Calculated properties

PET-OMAD-S (machine-learned potential) gives GeO2 (P6422) a cell volume per atom of 16.4 A^3/atom. Experiment gives GeO2 (P42/mnm) a volume of 9.26 Å³/atom (diffraction).

PBE+D4 predicts that AlN (F-43m) (+0.75% uniaxial strain along [111]) has a cell volume per atom of 10.5 A^3/atom. Experiment gives unstrained AlN (P63mc) a volume of 10.43 Å³/atom (diffraction).

SevenNet-l3i5 (machine-learned potential) predicts that CaCH₂O₃Cl (No. 12) ((001) biaxial strain, ε = -2%) has a cell volume per atom of 12.1 A^3/atom. In the lab, unstrained CaCH2O3Cl (C2/m) shows a volume of 11.88 Å³/atom (diffraction).

PBE+D3(BJ) gives WTaSe₂Te₂ (No. 187) ((0001) biaxial strain, ε = -0.75%) a cell volume per atom of 22.3 A^3/atom.

PBE predicts that NaAsF6 (Fm-3m) has a cell volume per atom of 17.2 A^3/atom.

SevenNet-l3i5 (machine-learned potential) gives Al₆CoRu₃ (No. 156) a cell volume per atom of 15.1 A^3/atom.

PBEsol predicts that BiSnSbSe₄ (No. 160) (+1% uniaxial strain parallel to [0001]) has a cell volume per atom of 25.9 A^3/atom.

SevenNet-l3i5 (machine-learned potential) predicts that Nb₂VCN₂ (No. 12) (P = 8 GPa) has a cell volume per atom of 10.1 A^3/atom.

PBE gives ordered ZnZr₀.₅Ti₀.₅O₃ (No. 12) a cell volume per atom of 12.8 A^3/atom.

GFN1-xTB (tight binding) predicts that Al₆GaAs₆P (No. 160) has a cell volume per atom of 21.9 A^3/atom.

PET-OMat-S (machine-learned potential) gives InSc₂N₃ (No. 12) (-1.5% uniaxial strain parallel to [001]) a cell volume per atom of 11.9 A^3/atom.

PBEsol gives ordered PbSnS₁.₂Te₀.₈ (No. 8) ((100) biaxial strain, ε = +2.4%) a cell volume per atom of 29.2 A^3/atom.

PET-OMat-S (machine-learned potential) gives Ni₂LaGe₂ (No. 139) (-1% uniaxial strain parallel to [001]) a cell volume per atom of 17.5 A^3/atom.

MACE-MPA-0 (machine-learned potential) gives ZnHgMgS₃ (No. 156) a cell volume per atom of 23.5 A^3/atom.

PET-OMat-S (machine-learned potential) predicts that VTaO₄ (No. 113) has a cell volume per atom of 11.5 A^3/atom.

MACE-MPA-0 (machine-learned potential) predicts that TiHfPbEuO₆ (No. 216) has a cell volume per atom of 13.3 A^3/atom.

PBE+U predicts that V₁₁NaO₁₇ (No. 8) has a cell volume per atom of 13.3 A^3/atom.

rVV10 predicts that 2H-WTe₂ (-0.75% uniaxial strain parallel to [11̄00]) has a cell volume per atom of 26.5 A^3/atom.

PBEsol predicts that TiLi₂F₆ (No. 136) has a cell volume per atom of 10.7 A^3/atom. When TiLi2F6 (P42/mnm) is measured, the volume is 10.64 Å³/atom (diffraction).

GFN1-xTB (tight binding) gives ordered Ga₀.₅Al₀.₅P₀.₅As₀.₅ (No. 25) ((001) biaxial strain, ε = -0.5%) a cell volume per atom of 22.1 A^3/atom.

r2SCAN gives AlCoAg (No. 107) ((001) biaxial strain, ε = +4.5%) a cell volume per atom of 14.0 A^3/atom.

MEAM (force field) predicts that Ni₆FeMn (No. 123) (P = 2.5 GPa) has a cell volume per atom of 11.1 A^3/atom.

r2SCAN predicts that AgMg₂Ge (No. 216) has a cell volume per atom of 18.9 A^3/atom.

PBEsol gives monoclinic Gd₂O₃ a cell volume per atom of 14.2 A^3/atom. As measured, Gd2O3 (Ia-3) has a volume of 15.80 Å³/atom (293 K, diffraction).